Computed values

PET-OMAD-S (machine-learned potential) predicts that BiIn₂Pt₈ (P4/mmm, No. 123) has an elastic modulus C44 of 52.64 GPa, a Poisson's ratio (Hill) of 0.373, a vL (polycrystal) of 3.730 km/s, a S-wave velocity of the polycrystalline material of 1.678 km/s and a Debye temperature (elastic) of 218.5 K. WC predicts that merenskyite (PdTe₂) (under biaxial strain of -2% in the (0001) plane) has an electronic DOS in a window of about ±0.2 eV centered on the Fermi energy of 0.484 states/eV per atom. r2SCAN gives InKCs₂I₆ (Fm-3m, No. 225) (under biaxial strain of -2.4% in the (001) plane) (remark: doubtful) a harmonic mean of the directional hole effective masses of 1.095 m_0. RPBE gives Ca2PbO4 (Pbam) a me* of 0.39 m_0. B3PW91 predicts that GeSc₂Te₄ (I-4m2, No. 119) has a calculated Eg of 1.12 eV. Experimentally, MoSSe (Janus 1H monolayer, P3m1) has an optical gap of 1.75 eV (monolayer, 77 K, photoluminescence). LAK gives MoSSe (Cm, No. 8) (under biaxial strain of -3.6% in the (100) plane) a calculated Eg of 1.07 eV. LDA predicts that VMo₂WSO₇ (Cm, No. 8) has an average volume per atom of 11.7 A^3/atom. r2SCAN predicts that Ti₂LaNaO₆ (Imm2, No. 44) has a theoretical density of 5.093 g/cm3, an avg. NN distance rNN of 2.044 Å, an a-axis length of 5.474 Å, a lattice constant b of 7.687 Å, a unit-cell parameter c of 5.480 Å and a minimum nearest-neighbour distance for Ti of 1.948 Å. PBE gives Ag₂NiPd (Pmmm, No. 47) (ferromagnetic) a magnetization M of 0.13 Bohr magnetons per atom. PET-OMat-S (machine-learned potential) gives TaMoCo3Ni3 (Pm) (-1.5% biaxial strain in the (001) plane) an energy difference ΔE with respect to the unstrained lattice of 7.462 meV atom⁻¹ and a direction-averaged in-plane stress σip (positive for tension) of -6.810 GPa. PBEsol predicts that ZnMg₄O₅ (R-3m, No. 166) (-0.5% [0001] uniaxial strain) has a mean transverse normal strain of 0.097 %. LDA gives Rb2LiLuCl6 (R-3m) a calculated direct gap Eg,dir of 4.951 eV.